Calculated properties

HSE predicts that cubic RuScCa2O6 (space group #225) (remark: not the ground state) has a largest local magnetic moment (spin contribution) of 1.822 Bohr magnetons.
GGA-PBEsol predicts that tetragonal GaLi2Rh (space group #123) has a D(E) averaged from about 0.2 eV below to about 0.2 eV above EF of 0.372 states/eV per atom, a mean Fermi speed of 5.728 10⁵ m/s, a Drude plasma energy ħω_p averaged over directions of 5.448 eV, a ħω_p,ab of 5.762 eV, an intraband plasma frequency ωp (E ∥ c) of 4.758 eV and a direction-averaged ρλ of 11.18 10⁻¹⁶ Ω m².
GGA-PBEsol predicts that trigonal silver aluminum sulfide (space group #156) (+3% (0001) biaxial strain) has an atomic volume of 19 Å3/atom. Experiment gives unstrained AgAlS2 (P3m1) a volume of 18.14 Å³/atom (diffraction).
SCAN+rVV10 gives FeGa2S4 (space group P-42m) (remark: not the ground state) a magnetization M of 0.6 μB/atom.
PET-OMat-S (machine-learned potential) predicts that Zr2AuZn (space group Cmmm) (remark: without LO-TO splitting) has a highest-frequency Γ mode without LO–TO splitting of 200 cm^-1.
GGA-PBEsol predicts that rock-salt calcium oxide (space group #225) (shear strain of +3% between the [110] and [001] directions) (remark: without LO-TO splitting) has a highest-frequency Γ mode without LO–TO splitting of 275 cm^-1. When unstrained CaO (Fm-3m) is measured, the highest zone-centre phonon is 311 cm⁻¹.
GGA-PBEsol predicts that trigonal GaB2P3 (space group #156) (-0.8% (0001) biaxial strain) has an atomic volume of 14 Å3/atom.
GGA-PBEsol predicts that D022 Ni3Mo has a D(E) averaged from about 0.2 eV below to about 0.2 eV above EF of 0.750 states/eV per atom, a mean Fermi speed of 3.082 10⁵ m/s, a GH of 107.5 GPa, a VRH Young's modulus of 283.3 GPa, a c11 of 350.3 GPa and a c12 of 229.2 GPa.
HSE gives monoclinic TaNSe (space group #12) an atomic volume of 21 Å3/atom.
r²SCAN predicts that monoclinic Ti2ZrY3N6 (space group #12) has a volumetric mass density of 6.079 g cm⁻³, a mean nearest-neighbour (NN) spacing of 2.247 Å, an a of 5.619 Å, a length of lattice vector b of 9.727 Å, a lattice parameter c of 5.692 Å and a conventional unit-cell parameter β of 109.2 deg.
PET-OMAD-S+D3(BJ) (machine-learned potential) predicts that monoclinic ordered SrTa0.5Nb0.5F7 (space group #6) (-0.75% (001) biaxial strain) has an atomic volume of 13 Å3/atom.
PET-OMAD-S (machine-learned potential) gives tetragonal Pd4Zr3Sb4 (space group #121) (remark: without LO-TO splitting) a highest-frequency Γ mode without LO–TO splitting of 217 cm^-1.
r²SCAN predicts that SnPbSi2O8 (space group C2/m) has a lowest optical-branch frequency at the BZ center (negative for an imaginary mode) of 96.42 cm^-1.
optB88-vdW gives trigonal Al6PdLa2 (space group #164) (remark: doubtful: it includes the strain energy of another functional's geometry) a heat of formation of -0.6 eV atom⁻¹.
r²SCAN gives trigonal MoSiGe (space group #153) (+1.5% (0001) biaxial strain) a strain energy Es of 7.038 meV atom⁻¹ and an average in-plane stress (tensile positive) of 5.143 GPa.
HSE06+BSE predicts that rhombohedral WY6O12 (space group #148) (+3% (11-20) biaxial strain) has an electron–hole binding energy of the lowest direct excitonic state of 1.191 eV, an energy of the lowest optically active exciton of 3.990 eV and a 589 nm refractive index with excitonic contributions included of 2.155.
GGA-PBEsol predicts that orthorhombic Sn2Cu2Ni3Co (space group #69) (external pressure of 3 GPa) has a lowest optical-branch frequency at the BZ center (negative for an imaginary mode) of 76.03 cm^-1.
HSE gives tetragonal copper aluminum ditelluride (space group #122) (remark: without LO-TO splitting) a highest-frequency Γ mode without LO–TO splitting of 325 cm^-1.
GGA-PBEsol predicts that VB3 (space group R-3m) has a resistivity ρ at 300 K of 23 μΩ cm.
r²SCAN gives orthorhombic Al4RhCu3 (space group #65) a D(E) averaged from about 0.2 eV below to about 0.2 eV above EF of 0.197 states/eV per atom.
r²SCAN gives ZnGeP2 (space group P-4m2) (+3% biaxial strain in the (001) plane) an atomic volume of 20 Å3/atom. In the lab, unstrained ZnGeP2 (I-42d) shows a volume of 20.05 Å³/atom (diffraction).
LDA gives trigonal Ge6SiC (space group #156) (+1.5% (0001) biaxial strain) a lowest optical-branch frequency at the BZ center (negative for an imaginary mode) of 54.90 cm^-1.
PET-OMat-S (machine-learned potential) gives NbPdGe (space group P-6m2) an atomic volume of 16 Å3/atom.
r²SCAN predicts that rhombohedral CrRbS2 (space group #160) has a lowest optical-branch frequency at the BZ center (negative for an imaginary mode) of 86.75 cm^-1.
r²SCAN gives monoclinic HgCu2SiS4 (space group #7) (shear strain of +3% between the [001] and [010] directions) a strain energy Es of 1.481 meV atom⁻¹ and a shear stress of 0.821 GPa.
r²SCAN predicts that rhombohedral Zn4Cd3Se7 (space group #160) (+2% (0001) biaxial strain) has a lowest optical-branch frequency at the BZ center (negative for an imaginary mode) of 21.89 cm^-1.
GGA-PBEsol predicts that cubic ordered Hf0.25Ti0.75RhAs (space group #215) has a bulk modulus B0 of 171 GPa.
PET-MAD-S 1.6+D3(BJ) (machine-learned potential) gives orthorhombic Cu2SiO3 (space group #36) ((100)-plane biaxial strain: +1.6%, cell clamped out of plane) a lowest optical-branch frequency at the BZ center (negative for an imaginary mode) of 61.27 cm^-1.
RPA@r2SCAN predicts that trigonal IrLiSe2 (space group #164) has a heat of formation of -0.7 eV atom⁻¹.
GGA-PBEsol gives Au2ZnSiTe4 (space group I-4) a bulk modulus B0 of 58 GPa.
GGA-PBEsol predicts that CsNa2Bi (space group Pmmn) has a lowest optical-branch frequency at the BZ center (negative for an imaginary mode) of 37.76 cm^-1.
r²SCAN predicts that beta-NaFeO2-type magnesium silicon nitride (+2.4% [100] uniaxial strain, lateral dimensions fixed) has a strain energy Es of 6.180 meV atom⁻¹ and a uniaxial stress (tension positive) of 7.693 GPa.